We ran DFT-PBEsol on Al$_{3}$LuO$_{6}$ in R3 and found that its softest optical mode frequency at q = 0 (negative if unstable) is 157.7 cm^-1, its orientationally averaged electronic relative permittivity ε$_{r}$,∞ is 3.627, its direction-averaged n(0) is 1.905 and its linear birefringence (e-ray index minus o-ray index) is -0.034. When HfO2 in Pca21 (-1% biaxial strain in the (001) plane) is calculated with DFT-PBE, the electron effective mass is 2.08 m0. We ran DFT-r2SCAN on Ga$_{4}$N in Pm$\bar{3}$m (cell parameters taken from Fe$_{4}$N) and found that its density of states N(E) averaged over approximately E$_{F}$ ± 0.2 eV is 0.352 states/eV per atom. We ran PBE+D3(BJ) on PtZrS$_{4}$ in P2/m and found that its electron effective mass is 0.44 m0. We ran PET-OMAD-S (machine-learned potential) on Al$_{2}$GaNP$_{2}$ in Imm2 and found that its E$_{f}$ is -0.6 eV/atom. We ran DFT (LDA) on HfSiGe$_{2}$ in P3m1 (remark: doubtful: it includes the strain energy of another functional's geometry) and found that its E$_{f}$ is 0.4 eV/atom. When AgNi in R$\bar{3}$m is calculated with EAM (force field), the G$_{VRH}$ is 37.02 GPa, the Hill-averaged Young's modulus is 101.2 GPa, the Poisson's ratio (Hill) is 0.367, the polycrystalline longitudinal elastic wave velocity v$_{l}$ is 4.309 km s⁻¹, the S-wave velocity of the polycrystalline material is 1.974 km s⁻¹ and the elastic Debye temperature θ$_{D}$ is 271.2 K. When Ga$_{2}$NP in P$\bar{6}$m2 is calculated with DFT (LDA), the E$_{f}$ is 0.3 eV/atom. When LiSbSe$_{2}$ in P3m1 is calculated with DFT-PBEsol, the calculated band gap E$_{g}$ is 0.4 eV. When tausonite (TiSrO$_{3}$) (+1% biaxial strain parallel to (001)) is calculated with DFT-PBEsol (remark: without LO-TO splitting), the highest Γ-point phonon frequency is 534 cm^-1. In the lab, unstrained TiSrO3 (cubic perovskite, Pm-3m) shows a highest zone-centre phonon of 546 cm⁻¹ (earlier experimental reports). We ran DFT-PBE on NbVN2 in Pmma and found that its unit-cell edge length a is 5.378 Å, its cell parameter along the b axis is 2.899 Å, its cell length c is 5.005 Å, its ρ is 7.313 g cm⁻³, its mean nearest-neighbour distance is 2.137 Å and its shortest N–X distance (X in the first shell) is 2.129 Å. When PtSnS$_{4}$ in P2/m is calculated with mBJ, the harmonic mean of the directional hole effective masses is 0.591 m0.